AmOBr (P4/nmm): theory against experiment

Volume
- lab: 20.20 Å³/atom (diffraction)
- calculated, DFT-PBEsol: 20.24 Å³/atom
- calculated, rev-vdW-DF2: 20.24 Å³/atom
- calculated, r2SCAN+rVV10: 20.57 Å³/atom
- calculated, DFT-r2SCAN: 21.7 Å³/atom

Lattice constant c
- lab: 7.644 Å (diffraction)
- calculated, DFT-PBEsol: 8.064 Å
- calculated, rev-vdW-DF2: 7.824 Å

Lattice constant a
- lab: 3.982 Å (diffraction)
- calculated, rev-vdW-DF2: 3.94 Å
- calculated, DFT-PBEsol: 3.881 Å

Formation energy
- lab: -887 kJ/mol, or -3.0644 eV/atom (formation enthalpy, 298 K)
- calculated, r2SCAN+rVV10: -2.804 eV/atom
- calculated, DFT-PBEsol: -2.68 eV/atom
- calculated, DFT-r2SCAN: -2.761 eV/atom